formula & space group & system & theory & remark & result & expt. \\
\hline
trigonal CdCuO2 & P3m1, trigonal & Fe(Cu) defect (site 2 of 2), 12.5% Fe doping & DFT (PBEsol) & - & cell length a 3.348 angstrom; lattice parameter c 11.18 angstrom; ⟨dNN⟩ (dopant site, 4-fold coordination) 1.896 angstrom; ΔV_atom/V_atom 0.744 % & - \\
CaZn2Cu3 & Cmmm & - & vdW-DF-cx & - & volume per atom 15.5 Å3/atom & - \\
rhombohedral As2BeGe & R3m, rhombohedral & (11-20) slab, d_slab = 5.8 Å & PET-OMat-S (machine-learned potential) & - & surface energy γ 0.72 J/m² & - \\
monoclinic ordered Nb0.5Ta0.5TiO4 & C2/m, monoclinic & - & DFT (PBEsol) & - & maximum local spin moment 0.280 Bohr magnetons & - \\
hexagonal CGe3 & P6_3mc, hexagonal & - & GFN1-xTB (tight binding) & - & D(E) averaged from about 0.4 eV below to about 0.4 eV above EF 0.132 states/eV per atom & - \\
tetragonal SiO2 (silica) & I-4, tetragonal & (1 1 0) slab, d_slab = 18.8 Å & PBE0@PBE & - & computed bandgap 6.37 eV & bulk SiO2 (phase not stated): band gap = 9.0 eV (indirect) \\
WMoS4 & Cm & sheet, 1 layer & DFT-LDA & - & computed bandgap 1.80 eV & WMoS4 (alloy, P63/mmc): band gap = 2.2 eV (1 layer, 300 K, scanning tunnelling spectroscopy) \\
2H-tungsten disulfide & - & two-dimensional crystal, 1 monolayer & rev-vdW-DF2 & - & electron affinity 4.01 eV & WS2 (R3m): electron affinity = 3.62 eV (film, 1 layer, inverse photoemission with UPS) \\
B1 lead sulfide & - & - & rSCAN & - & volume per atom 26.4 Å3/atom & volume = 25.91 Å³/atom (150 K, diffraction) \\
tetragonal Co2GeLaSi & I4mm, tetragonal & (1 0 0) slab, d_slab = 4.0 Å & DFT (PBE) & - & WF 3.82 eV & - \\
trigonal TiS2 (titanium disulfide) & P-3m1, trigonal & neutral V(Ti) defect, 27-atom simulation cell, Ti-rich chemical potentials & r²SCAN+rVV10 & doubtful: it includes the strain energy of another functional's geometry & defect formation energy 7.95 eV & - \\
orthorhombic ordered Hf0.5Ti0.5O2 & Pmmm, orthorhombic & - & LAK & - & formation energy -3.63 eV/atom & HfTiO4 (orthorhombic alpha-PbO2 type, disordered, Pbcn): formation enthalpy = -2034 kJ/mol (powder, 298 K, oxide-melt solution calorimetry with tabulated oxide enthalpies) \\